Computed values

compound & symmetry & method & remark & enthalpy of formation [eV per atom] & lab value \\
\hline
YbAgGe & P-62m & r²SCAN0 & - & -0.6 & - \\
double perovskite AlCa$_2$NbO$_6$ & - & HSE06+D3 & - & -3.2 & - \\
antiferroelectric orthorhombic NaNbO$_3$ & Pbcm & r²SCAN+rVV10 & - & -2.8 & formation enthalpy = -1287 kJ/mol (orthorhombic, 298 K) \\
tetragonal Pt$_2$Si & I4/mmm & r²SCAN, corrected for spin-orbit coupling & - & -0.7 & formation enthalpy = -213 kJ/mol (298 K) \\
AlB2-type Si$_2$Th & - & optB88-vdW & - & -0.5 & formation enthalpy = -174.1 kJ/mol (hexagonal, 298 K) \\
cubic HoN & Fm$\bar{3}$m & BLYP & - & -1.7 & formation enthalpy = -1.84 eV/atom (rock salt) \\
monoclinic Ga$_4$S$_7$Sn & Pc & LAK & - & -0.8 & - \\
Bi7O5F11 & C2 & revPBE & - & -1.9 & - \\
spinel CdIn$_2$O$_4$ & Fd$\bar{3}$m & optB86b-vdW & - & -1.6 & - \\
orthorhombic SiS2 & Ibam & r²SCAN-L & - & -0.7 & formation enthalpy = -250.6 kJ/mol (298 K) \\
filled skutterudite CeFe4P12 & Im-3 & OFR2 & - & -0.7 & - \\
rock-salt CTi & - & r²SCAN & - & -1.0 & formation enthalpy = -183.7 kJ/mol (298 K, composition close to stoichiometric) \\
CuFeSe2 & P-42m & PBE & - & -0.3 & - \\
monoclinic BBr$_3$O$_7$Pb$_7$ & C2/c & vdW-DF-cx & - & -1.3 & - \\
marcasite-type OsP$_2$ & - & rVV10 & - & -0.5 & formation enthalpy = -31.5 kcal/mol (298 K) \\
LiNbO3-type LiO$_3$Ta & - & r²SCAN+rVV10, corrected for spin-orbit coupling & - & -3.0 & formation enthalpy = -2.935 eV/atom (rhombohedral, powder, 298 K, oxide melt solution calorimetry with thermochemical cycle) \\
LaCu2 & P6/mmm & B3LYP & - & -0.3 & - \\
CaGa2O4 & Pna21 & r²SCAN+D4 & - & -2.5 & - \\
tetragonal Ag$_2$KPS$_4$ & I$\bar{4}$2m & rVV10 & - & -0.5 & - \\
cubic As$_2$Cd$_4$I$_3$ & Pa$\bar{3}$ & r²SCAN, corrected for spin-orbit coupling & - & -0.5 & - \\
Sc2Co & I4/mcm & r²SCAN+D3 & - & -0.1 & formation enthalpy = -80.09 kJ/mol (powder, direct synthesis calorimetry) \\
Na2Ga2GeS6 & Fdd2 & RPBE & - & -0.8 & - \\
rhombohedral AgBiP$_2$Se$_6$ & R$\bar{3}$ & B3LYP & it relaxed far from the starting structure & -0.2 & - \\
MoSi2-type CuHf$_2$ & I4/mmm & r²SCANh & - & -0.1 & - \\
monoclinic Cl$_5$Pb$_2$Rb & P2$_1$/c & PBE & - & -1.4 & - \\
cubic Cu$_2$NiSn & Fm$\bar{3}$m & vdW-DF3-opt2 & - & 0.0 & Cu2NiSn (alloy, Fm-3m): formation enthalpy = -56.39 kJ/mol (298 K, tin solution drop calorimetry) \\
B1 PbSe & - & revPBE & - & -0.5 & formation enthalpy = -99.26 kJ/mol (powder, oxide-melt solution calorimetry) \\
orthorhombic Cu$_2$MgS$_4$Si & Pmn2$_1$ & optB88-vdW & - & -0.8 & - \\
orthorhombic In$_2$MgS$_4$ & Imma & r²SCANh & - & -1.1 & - \\
monoclinic CsSbSe$_2$ & P2$_1$/c & rVV10 & - & -0.7 & - \\
pyrite-type RuS$_2$ & Pa$\bar{3}$ & optB88-vdW & - & -0.6 & formation enthalpy = -47.7 kcal/mol (laurite) \\
beta-Ga$_2$O$_3$ & C2/m & HSE06+D3 & - & -2.0 & formation enthalpy = -1089 kJ/mol (298.15 K) \\